Simulation summary

When NaNi₂F₆ in #102 is calculated with PBE+U, the magnetic moment per atom is 0.0 μB/atom.
We ran DFT-r2SCAN on ordered CoSi₀.₅Ge₀.₅ in #123 (+2% uniaxial strain along [110], other dimensions held) and found that its magnetic moment per atom is 0.5 μB/atom.
We ran DFT-PBEsol on L12 PdNi₃ and found that its magnetic moment per atom is 0.6 μB/atom. Experimentally, Ni0.75Pd0.25 (alloy, Fm-3m) has a saturation moment per atom of 0.59 μB.
We ran PBE+U on Cu₃MnFe₂O₆ in #2 and found that its magnetic moment per atom is 0.0 μB/atom.